formula	space group	theory	volume per atom [Å^3/atom]	lab value
HgZnS2	P3m1, no. 156	r²SCAN	22.6	-
KCN	R3m, no. 160	r²SCAN	19.3	-
Ti3Mo2Al	P4/mmm, no. 123	r²SCAN	16.0	-
CuPuCl4	C2/c, no. 15	r2SCAN+rVV10	27.0	-
CeNi9Si4	I4/mcm, no. 140	r²SCAN	12.2	volume = 12.59 Å³/atom (diffraction)
La8CoPt2	C2/m, no. 12	r²SCAN	32.1	-
C10H12N4O5	P-1, no. 2	r2SCAN+rVV10	8.5	-
La2Ag2In	Cmmm, no. 65	r²SCAN	26.7	-